Calculations on a lead atom occupying an antimony lattice site (Pb_Sb) (site 2 of 2) in BiPtSb (No. 146) (site fraction 1/8) with TPSS yield an electronic DOS in a window of about ±0.4 eV centered on the Fermi energy of 0.336 states/eV per atom.
Calculations on TaMoC2 (P-6m2) with SevenNet-l3i5 (machine-learned potential) yield a C44 of 137.4 GPa.
With PBEsol, we obtain for TiVSi₂ (No. 65) an average Fermi velocity of 3.287 10⁵ m/s.
Calculations on the (001) surface of rock-salt HfN (Fm-3m) (11.3 Å film) with r²SCAN yield an electronic DOS in a window of about ±0.2 eV centered on the Fermi energy of 0.290 states/eV per atom.
With PBE+D3(BJ), we obtain for the 2H delafossite GaCuO₂ (112̄0) surface (film 4.5 angstroms in thickness) a VBM depth below vacuum of 4.66 eV.
With mBJ, we obtain for GeSi₂N₄ (No. 122) a calculated max. energy gap near E_F of 4.392 eV and a calculated energy separation between the highest filled and lowest empty states of 4.392 eV.
With PBEsol, we obtain for Ni₄HfAs₂ (No. 136) an electronic DOS in a window of about ±0.4 eV centered on the Fermi energy of 0.692 states/eV per atom.
With WC, we obtain for Na₂KCl₃ (No. 71) a V/N of 25.3 A^3/atom.
With r²SCAN, we obtain for Si substituting for Ge (next to 3 Ag and 6 Y) in YAgGe (P31m) (1 in 9) an electronic DOS in a window of about ±0.4 eV centered on the Fermi energy of 0.142 states/eV per atom.
With LDA, we obtain for an ultrathin sheet of ordered Hf₀.₅Zr₀.₅S₂ (No. 12) (1 monolayer) a calculated energy gap of 0.90 eV.
With r²SCAN, we obtain for Nb₂TaZr₂N₅ (No. 44) a V/N of 11.2 A^3/atom.
Calculations on a neutral silicon vacancy (V_Si) (site 2 of 5) in ordered Ge₀.₅Si₂.₅N₄ (No. 6) (28-site supercell) with PBE yield an average nearest-neighbor outward relaxation at the defect site of 0.101 Å and a largest displacement magnitude among host-lattice atoms of 0.152 Å.
Calculations on MgZnO2 (R-3m) with PBE0@PBE yield a calculated energy gap of 5.17 eV. In experiments on MgZnO2 (alloy, P63mc), the band gap is 4.5 eV (film).
With PBE, we obtain for the Sn₂CuAu (010) surface (No. 44) (film 5.3 angstroms in thickness) a surface energy γ of 0.85 J/m^2.
With LDA, we obtain for ordered In₀.₂₅Al₀.₇₅As₀.₅Sb₀.₅ (No. 25) an E_form of -0.24 eV atom⁻¹.
With AM05, we obtain for Pb substituting for Bi in Cu2GaBi (P-6m2) (1 in 8) (remark: doubtful) an electronic DOS in a window of about ±0.4 eV centered on the Fermi energy of 0.299 states/eV per atom.
With PBEsol, we obtain for an arsenic atom occupying an oxygen lattice site (As_O) (next to 1 Nb and 2 W) in ordered NbW₀.₅Mo₀.₅O₄ (No. 47) (doped with 12.5% arsenic) an electronic DOS in a window of about ±0.4 eV centered on the Fermi energy of 0.504 states/eV per atom.
With PBEsol, we obtain for Pt3PdSi4 (Pmc21) an electronic DOS in a window of about ±0.4 eV centered on the Fermi energy of 0.251 states/eV per atom.
With PBE, we obtain for the (10-11) surface of CoAl (R-3m) (7.0 Å film) a magnetic moment per atom of 0.61 Bohr magnetons per atom.
Calculations on ferroelectric LiTaO3 (R3c) with MACE-MPA-0+D3(BJ) (machine-learned potential) yield a V/N of 10.6 A^3/atom. In experiments on it, the volume is 10.57 Å³/atom (293 K, diffraction).
Calculations on a sheet of MoSSe (Pnma) (1 layer) with r2SCAN+D3(BJ) yield a calculated minimum direct band gap of 1.679 eV.
Calculations on BiSb₅Te₅Se (No. 156) with PBE+D3(BJ) yield an E_form of -0.13 eV atom⁻¹.
Calculations on the MoZrN₂ (112̄0) surface (No. 187) (film 7.5 angstroms in thickness) with PBE yield a mean nearest-neighbor separation of 2.109 Å, a slab thickness d between the centres of the outermost atoms of 6.152 Å and a separation of the closest pair of atoms of 2.023 Å.
Calculations on a zirconium atom occupying a tantalum lattice site (Zr_Ta) in TaWTiC₃ (No. 107) (site fraction 1/5) with PBE+rVV10L yield an electronic DOS in a window of about ±0.4 eV centered on the Fermi energy of 0.344 states/eV per atom.
Calculations on an ultrathin sheet of orthorhombic GeS (2 layers thick) with PBE0@PBE yield a CBM depth below vacuum of 2.86 eV. When GeS (Pnma) is measured, the electron affinity is 4.11 eV (photoemission ionisation energy minus band gap).
With vdW-DF-C09, we obtain for the PdCo₆ (100) surface (No. 12) (film 8.4 angstroms in thickness) (remark: doubtful: it includes the strain energy of another functional's geometry) a surface energy γ of 2.95 J/m^2.
Calculations on a sheet of Pb3SnO4 (Pm) (1 layer) with PBE+D3(BJ) yield an E_form of -1.09 eV atom⁻¹.
With r²SCAN, we obtain for a neutral iridium antisite on the tungsten site (Ir_W) in WIrO₅ (No. 38) (28-site supercell) an average nearest-neighbor outward relaxation at the defect site of 0.038 Å and a largest displacement magnitude among host-lattice atoms of 0.517 Å.
With PBE+D3(BJ), we obtain for an ultrathin sheet of Zr₂HfSe₆ (No. 162) (2 layers thick) a cleavage energy of 0.46 J/m^2.
Calculations on the TiRbCsF₆ (112̄0) surface (No. 156) (film 12.1 angstroms in thickness) with PET-MAD-S 1.6+D3(BJ) (machine-learned potential) yield a surface energy γ of 0.44 J/m^2.
Calculations on the (100) surface of anatase TiO2 (I41/amd) (3.8 Å film) with HSE06 yield a calculated energy gap of 4.26 eV. Experimentally, bulk TiO2 (anatase, I41/amd) has a band gap of 3.3 eV.
Calculations on a neutral lead vacancy (V_Pb) in Pb₂Ag₅O₆ (No. 162) (26-atom supercell, referenced to the pure elements) with r²SCAN yield an E_f of 5.93 eV.